First-principles data

At the PET-OMAD-S (machine-learned potential) level, ScInNP (P3m1) ((0001)-plane biaxial strain: +0.75%) shows an energy relative to the unstrained cell of 1.092 meV/atom and a mean in-plane stress, positive in tension of 1.237 GPa.
According to DFT (PBEsol), natrite (Na2CO3) ((001)-plane biaxial strain: -0.75%) has a mean electron mass of 0.62 m_e.
At the DFT (PBEsol) level, TiWRh2 (P4/mmm) (+0.8% biaxial strain in the (001) plane) shows a lattice constant a of 2.804 Å, a lattice constant c of 7.402 Å, a density of 12.48 g/cm³, a mean distance to the nearest neighbour of 2.708 Å, a shortest distance from Ti to its first shell of neighbours of 2.704 Å and a longest distance from Ti to its first shell of neighbours of 2.804 Å.
According to DFT (PBE), GeTe (P63/mmc) has a volume of 27 Å³/atom. Measurements on GeTe (Fm-3m) find a volume of 27.27 Å³/atom (diffraction).
According to DFT (PBE), Hf3ZrS8 (Pmm2) has a hole mass (harmonic mean over directions) of 0.395 m_e.
According to DFT (r2SCAN), InSc2N3 (C2/m) (C2/m ordered phase, 50% dissimilar pairs) has a volume of 12 Å³/atom.
According to WC, SiGe5 (I-4m2) (P = 1.5 GPa) has a calculated band gap of 0.3 eV.
According to r²SCAN+D3(BJ), ordered In0.5Ga0.5S0.25Se0.75 (P3m1) (remark: doubtful: it includes the strain energy of another functional's geometry) has an energy of formation of -0.7 eV/atom.
At the DFT (r2SCAN) level, cubic VN shows a density of states within about 0.2 eV of the Fermi level of 0.844 states/eV per atom.
At the PBE+D3(BJ) level, CsCl-type CsBr shows a volume of 40 Å³/atom.
According to DFT (PBE), Nb2Ag2O3Se3 (R3) (P = 4 GPa) has a change in volume of -5.493 %.
According to SevenNet-l3i5 (machine-learned potential), B2 AuMg (Pm-3m) has a volume of 18 Å³/atom. In the lab, it shows a volume of 17.31 Å³/atom (diffraction).
According to HSE06@PBE, an ultrathin sheet of As2S3 (uniaxially strained in-plane by -1%, normal to a shortest lattice vector) has a calculated smallest direct gap of 3.114 eV.
According to DFT (PBE), Heusler TiCo2Mn (Fm-3m) has a density of 7.352 g/cm³, a mean distance to the nearest neighbour of 2.530 Å, a lattice constant a of 5.842 Å and a mean distance from the Mn site to its 8 nearest neighbours of 2.530 Å.
At the MACE-MPA-0 (machine-learned potential) level, CuIr (P-3m1) shows a volume of 13 Å³/atom.
According to optB88-vdW, a sheet of BiSbSeTe2 (remark: doubtful) has an electron affinity of 4.7 eV.
According to PBE+D3(BJ), ReNbS2Te2 (P-6m2) (P = 3 GPa) has a density of states within about 0.2 eV of the Fermi level of 0.977 states/eV per atom.
According to DFT-LDA, GaCrS2I2 (Pmm2) has a net moment of 0.5 μB/atom.
According to PBE0, TiMg2SiO6 (R3) has a calculated band gap of 5.9 eV.
According to DFT-LDA, Al2MgCSi (P3m1) (P = 3 GPa) has a density of states within about 0.2 eV of the Fermi level of 0.181 states/eV per atom.
At the PET-OMAD-S (machine-learned potential) level, α-quartz SiO2 ((0001)-plane biaxial strain: +2%) shows an energy relative to the unstrained cell of 2.627 meV/atom and a mean in-plane stress, positive in tension of 1.561 GPa.
According to PBE+D3(BJ), CdZnTe2 (P3m1) has a calculated band gap of 0.8 eV.
According to AM05, Sn3SiO8 (Cmmm) (at 10 GPa) has a hole mass (harmonic mean over directions) of 1.471 m_e.
At the DFT-LDA level, ordered KTa0.5Nb0.5O3 (Amm2) shows a calculated smallest direct gap of 1.911 eV.
According to rVV10, PbSnSeTe (R3m) (remark: without LO-TO splitting) has a top optical phonon of 120 cm-1.
At the DFT (PBE) level, NbHf2Sr3O9 (P4/mmm) (remark: doubtful) shows a density of states within about 0.4 eV of the Fermi level of 0.155 states/eV per atom.
According to DFT (PBEsol), CoIr (P63/mmc) ((0001)-plane biaxial strain: +3.6%) (remark: not the ground state) has a net moment of 1.1 μB/atom.
According to PET-OMAD-S (machine-learned potential), WNbO4 (P21/c) ([010]–[001] shear strain: +4.5%) has an energy relative to the unstrained cell of 2.143 meV/atom and a shear stress of 1.505 GPa.
At the hybrid DFT (HSE06) level, Mn3CoLi2O8 (R-3m) shows a calculated band gap of 0.0 eV.
According to LDA (VWN), HfZrVN3 (Imm2) (+2% biaxial strain in the (001) plane) has a net moment of 0.2 μB/atom.
At the DFT (PBE) level, an ultrathin sheet of GeSb2Se2Te2 shows a mean in-plane Young's modulus of the sheet of 79.33 N/m.
At the GFN1-xTB (tight binding) level, Ga7AlAs8 (Pm) shows a volume of 24 Å³/atom.